{"compound": "trigonal NbWMoS6", "space_group": "P3m1", "system": "-1.5% uniaxial strain along [11-20]", "method": "HSE06+D3(BJ)", "calculated band gap [eV]": 0.0}
{"compound": "trigonal RbTlZn2As2", "space_group": "P-3m1", "system": "on the lattice of RbTlZn2Sb2", "method": "HSE", "calculated band gap [eV]": 0.0}
{"compound": "orthorhombic NbGeO4", "space_group": "Cmmm", "system": "-1% biaxial strain in the (001) plane", "method": "PBEsol+DMFT", "calculated band gap [eV]": 0.0}
{"compound": "orthorhombic Ba2ZnBi2", "space_group": "Ibam", "system": "+1.2% uniaxial strain along [010]", "method": "PBEsol+D3", "calculated band gap [eV]": 0.3}
{"compound": "cubic manganese monogermanide", "space_group": "P213", "system": "-1% biaxial strain in the (111) plane", "method": "HSE", "calculated band gap [eV]": 0.0, "measured": "unstrained MnGe (P213): band gap = 0 eV (a metal, no gap)"}
{"compound": "cubic NaBaTiBiO6", "space_group": "F-43m", "method": "GGA-PBEsol", "remark": "doubtful: two programs disagree under PBEsol", "calculated band gap [eV]": 0.9}
{"compound": "triclinic C6Al2Cl10N2S4", "space_group": "P-1", "system": "at 1 GPa", "method": "HSE06+D3", "calculated band gap [eV]": 1.5}
{"compound": "monoclinic Ge2SbTe2Se", "space_group": "Pm", "method": "HSE", "calculated band gap [eV]": 0.0}
{"compound": "triclinic ZnAs2F12", "space_group": "P-1", "system": "at 1.5 GPa", "method": "rev-vdW-DF2", "calculated band gap [eV]": 3.7}
{"compound": "monoclinic Be2Cd2Se3Te", "space_group": "C2", "method": "HSE", "calculated band gap [eV]": 2.4}
{"compound": "monoclinic C2H4N2S2", "space_group": "P21/c", "system": "at 2 GPa", "method": "evGW@r2SCAN", "calculated band gap [eV]": 4.7}
{"compound": "Sc4CoAg3", "space_group": "P4/mmm", "system": "+3.6% uniaxial strain along [001]", "method": "PBEsol+DMFT", "calculated band gap [eV]": 0.0}
{"compound": "Mn4Co2SnSi", "space_group": "P-4m2", "system": "on the lattice of Mn4Co2SiGe", "method": "GGA-PBEsol", "calculated band gap [eV]": 0.0}
{"compound": "FeCo3B4", "space_group": "Pm", "system": "-2.25% uniaxial strain along [010]", "method": "PBEsol+SOC", "calculated band gap [eV]": 0.0}
{"compound": "rhombohedral Sr3In2O4Te2", "space_group": "R-3m", "system": "at 3 GPa", "method": "HSE06+D3(BJ)", "remark": "doubtful: it relaxed to a cell whose proportions differ from the given one's by over 8%", "calculated band gap [eV]": 0.0}
{"compound": "cubic terbium monotelluride", "space_group": "Fm-3m", "system": "+2% biaxial strain in the (110) plane, other dimensions held", "method": "GGA-PBEsol", "calculated band gap [eV]": 0.0}
{"compound": "rhombohedral Bi3SbSeTe5", "space_group": "R3m", "system": "+3% biaxial strain in the (0001) plane", "method": "B1WC", "calculated band gap [eV]": 0.7}
{"compound": "half-Heusler titanium cobalt antimonide", "method": "GW (G0W0@PBE)", "calculated band gap [eV]": 1.4}
{"compound": "monoclinic Ga2AlSb3", "space_group": "Cm", "method": "r²SCAN", "remark": "doubtful", "calculated band gap [eV]": 0.6}
{"compound": "trigonal CsRbMgCrH6", "space_group": "P3m1", "system": "no spin", "method": "TASK", "calculated band gap [eV]": 0.0}
{"compound": "rhombohedral Ba2TlNbO6", "space_group": "R-3", "method": "r2SCANh", "calculated band gap [eV]": 3.5}
{"compound": "orthorhombic Mg8SeTe7", "space_group": "Pmm2", "method": "HISS", "calculated band gap [eV]": 3.4}
{"compound": "Bi4S2TeSeCl4", "space_group": "Cm", "method": "HSE06+D3", "calculated band gap [eV]": 1.8}
{"compound": "hexagonal Y3Ni2MnAl3", "space_group": "P-62m", "system": "-2.25% biaxial strain in the (0001) plane", "method": "MS-B86bl", "calculated band gap [eV]": 0.0}